{"compound": "zinc-blende CdO", "method": "RPBE", "volume [Å^3/atom]": 17.3, "measured": "CdO (Fm-3m): volume = 12.94 Å³/atom (diffraction)"}